DFT results

Task: estimate the GFN1-xTB (tight binding) result for cubic SnGe7 (P-43m).
Answer: average volume per atom 25.2 Å³ per atom

Task: estimate the PET-OMAD-S (machine-learned potential) result for orthorhombic InGaAl2N4 (Pmm2).
Answer: average volume per atom 11.8 Å³ per atom

Task: estimate the LDA result for tetragonal Cu2CoSiS4 (I-42m).
Answer: near-Fermi-level density of states (DOS, window half-width ≈ 0.4 eV) 0.461 states/eV per atom and maximum site-projected spin moment 1.846 μB

Task: estimate the PBEsol result for orthorhombic HMnO2 (Cmcm).
Answer: average volume per atom 8.6 Å³ per atom
When HMnO2 (Pnma) is measured, the volume is 8.72 Å³/atom (diffraction).

Q: What does PW91 give for MgZn3Cd2O6 (Cm) (-1% biaxial strain in the (100) plane)?
A: The average volume per atom is 13.6 Å³ per atom.

Task: estimate the PBEsol result for an atomically thin sheet of WMoSe4 (strained +3% along both in-plane axes) (remark: doubtful).
Answer: directional harmonic mean hole mass ⟨1/mh*⟩⁻¹ 0.480 mₑ

Task: estimate the PBEsol result for V4C3N (Pm-3m) (remark: without LO-TO splitting).
Answer: top zone-centre optical mode 659 cm⁻¹

Task: estimate the PBE result for Hg3CdS2Te2 (P4/mmm) (at 3 GPa).
Answer: unit-cell parameter a 4.101 Å, lattice parameter c 11.59 Å, crystal density 8.806 g cm⁻³, mean nearest-neighbour (NN) spacing 2.835 Å, shortest S–X distance (X in the first shell) 2.747 Å and maximum first-shell bond length around sulfur 3.047 Å

Task: estimate the LDA result for Mo4SeTe7 (P3m1) (+0.5% uniaxial strain along [1-100]).
Answer: conduction-band effective mass 0.79 mₑ

Task: estimate the PBEsol result for tetragonal Ba2FeTaO6 (barium iron tantalate) (P4/mmm) (at p = 3 GPa).
Answer: unit-cell parameter a 3.962 Å, lattice parameter c 8.183 Å, crystal density 7.854 g cm⁻³, mean nearest-neighbour (NN) spacing 2.122 Å, shortest Ta–X distance (X in the first shell) 1.962 Å and maximum first-shell bond length around tantalum 1.981 Å

Task: estimate the r²SCAN result for MnFeSn4 (I422).
Answer: net magnetization 0.87 Bohr magnetons per atom

Q: What does PBE+D3(BJ) give for hexagonal TiMoSe2Te2 (P-6m2) ((0001) plane strained biaxially by -0.8%)?
A: The unit-cell parameter a is 3.381 Å, the lattice parameter c is 13.36 Å, the crystal density is 6.990 g cm⁻³, the mean nearest-neighbour (NN) spacing is 2.644 Å, the shortest Ti–X distance (X in the first shell) is 2.738 Å and the maximum first-shell bond length around titanium is 2.738 Å.

Q: What does r²SCAN give for hexagonal CsMnP3O9 (P-6c2)?
A: The maximum site-projected spin moment is 4.610 μB.

Q: What does rev-vdW-DF2 give for Nb5P6 (P63/mcm)?
A: The near-Fermi-level density of states (DOS, window half-width ≈ 0.4 eV) is 0.448 states/eV per atom.

Task: estimate the PET-MAD-S 1.6 (machine-learned potential) result for rhombohedral Sc2InAlN4 (R3m).
Answer: lowest zone-center optical phonon frequency (negative if imaginary) 120.7 cm⁻¹

Task: estimate the PBE+D3(BJ) result for trigonal Hf2ZrNbS8 (P-3m1) ((0001) plane strained biaxially by -3%).
Answer: near-Fermi-level density of states (DOS, window half-width ≈ 0.4 eV) 0.204 states/eV per atom, E_strained − E_unstrained 21.92 meV atom⁻¹ and average in-plane stress (tensile positive) -5.807 GPa

Task: estimate the LAK result for tetragonal Si2C3 (I-4m2) (+2.4% strain applied along the [001] axis).
Answer: directional harmonic mean hole mass ⟨1/mh*⟩⁻¹ 0.527 mₑ, E_strained − E_unstrained 7.808 meV atom⁻¹ and stress along the uniaxial loading direction (positive for tension) 11.31 GPa

Q: What does PBE give for cubic MgHfO3 (magnesium hafnate) (Pm-3m)?
A: The lowest zone-center optical phonon frequency (negative if imaginary) is -249.2 cm⁻¹ and the birefringence Δn (ne − no) is 0.000.

Q: What does MACE-MPA-0 (machine-learned potential) give for tetragonal AlScTa2O8 (I-4) (remark: without LO-TO splitting)?
A: The top zone-centre optical mode is 790 cm⁻¹.

Task: estimate the WC result for orthorhombic Zn5S3SeTe (Imm2) ((001) plane strained biaxially by -0.5%) (remark: doubtful).
Answer: directional harmonic mean hole mass ⟨1/mh*⟩⁻¹ 0.469 mₑ

Q: What does PBE give for rhombohedral TiBiSc2O6 (R32) (at the lattice parameters of TiYSc2O6) (remark: doubtful)?
A: The near-Fermi-level density of states (DOS, window half-width ≈ 0.2 eV) is 0.279 states/eV per atom and the spin polarization near the Fermi level is 40.02 %.

Q: What does PBE give for trigonal tellurium ((0001) plane strained biaxially by +2%) (remark: without LO-TO splitting)?
A: The top zone-centre optical mode is 133 cm⁻¹.
Experimentally, unstrained Te (P3221) has a highest zone-centre phonon of 141 cm⁻¹ (Raman at room temperature).

Q: What does PBEsol give for ullmannite nickel antimony sulfide (+2.4% (001) biaxial strain, out-of-plane dimension fixed)?
A: The mean nearest-neighbour (NN) spacing is 2.416 Å, the shortest S–X distance (X in the first shell) is 2.346 Å and the maximum first-shell bond length around sulfur is 2.572 Å.

Task: estimate the r²SCAN result for SnF2 (P41212) (+2% biaxial strain in the (110) plane).
Answer: ⟨ε∞⟩ 2.983 and mean long-wavelength refractive index 1.727

Task: estimate the PET-OMat-S (machine-learned potential) result for orthorhombic MgCo3Ni3Sn6 (Cmm2) (remark: without LO-TO splitting).
Answer: top zone-centre optical mode 258 cm⁻¹

Q: What does PBE give for WMoZn12 (R-3m) (-4.5% biaxial strain in the (0001) plane)?
A: The relative change in the (0001) interplanar spacing is 2.402 %.

Task: estimate the LDA result for rhombohedral InAlPAs (R3m).
Answer: lowest zone-center optical phonon frequency (negative if imaginary) 66.69 cm⁻¹

Task: estimate the PBEsol result for orthorhombic MoSnO4 (Cmmm) (shear strain of +1.2% between the [010] and [100] directions).
Answer: near-Fermi-level density of states (DOS, window half-width ≈ 0.4 eV) 0.437 states/eV per atom and maximum site-projected spin moment 1.334 μB

Task: estimate the PET-OMat-S (machine-learned potential) result for SnC (P63mc) (at 12 GPa).
Answer: average volume per atom 15.1 Å³ per atom

Task: estimate the MS2 result for InGa4AlN6 (P3m1).
Answer: conduction-band effective mass 0.16 mₑ

Q: What does r2SCAN+D3(BJ) give for monoclinic RuO4 (ruthenium(VIII) oxide) (C2/c) (+0.8% strain applied along the [001] axis)?
A: The unit-cell parameter a is 9.137 Å, the b-axis lattice constant is 4.302 Å, the lattice parameter c is 8.338 Å, the crystal density is 3.751 g cm⁻³, the mean nearest-neighbour (NN) spacing is 1.688 Å and the shortest O–X distance (X in the first shell) is 1.688 Å.
As measured, unstrained RuO4 (monoclinic, C2/c) has a density of 3.29 g/cm³ (relative density).

Q: What does PBE give for a sheet of ZrTiSe4 (-0.8% biaxial strain in its plane)?
A: The E_strained − E_unstrained is 1.138 meV atom⁻¹ and the mean in-plane stress (σxx + σyy)/2 (negative in compression) is -0.623 N/m.